PBE+U run on SrNi3Mn4O12 (space group Im-3) finished: total magnetic moment per atom = 0.90 μB per atom
hybrid DFT (HSE06) run on rhombohedral YPrO2F2 (space group R3m) finished: total magnetic moment per atom = 0.33 μB per atom
DFT (r2SCAN) run on trigonal Mn5Sr2Ba3O14 (space group P-3m1) finished: total magnetic moment per atom = 0.71 μB per atom
PBE+U run on orthorhombic VCuNa4O5 (space group Cmcm) finished: total magnetic moment per atom = 0.18 μB per atom
DFT-PBE run on L10 PtNi (space group P4/mmm) finished: total magnetic moment per atom = 0.56 μB per atom; vs lab value: Ni0.5Pt0.5 (alloy, Fm-3m): saturation moment per atom = 0.22 μB (average moment per atom)
DFT (LDA) run on chromium diselenide, two-dimensional crystal, cell parameters taken from VSe2 finished: total magnetic moment per atom = 0.00 μB per atom
DFT (LDA) run on 1T-MnLi2O2, uniaxial strain ε = +0.5% along [0001] finished: total magnetic moment per atom = 1.00 μB per atom
AM05 run on monoclinic silver chromium disulfide (space group C2/m), biaxially strained by -1.2% in the (001) plane finished: total magnetic moment per atom = 0.00 μB per atom
DFT-PBEsol run on VOBrI, sheet finished: total magnetic moment per atom = 0.25 μB per atom
DFT-PBEsol run on orthorhombic Ni8FePt7 (space group Fmmm) finished: total magnetic moment per atom = 0.67 μB per atom
DFT-PBE run on orthorhombic Fe2MoB4 (space group Immm), biaxially strained by +2.25% in the (100) plane finished: total magnetic moment per atom = 0.21 μB per atom
DFT (LDA) run on MnGeO3 (space group R3c) finished: total magnetic moment per atom = 0.00 μB per atom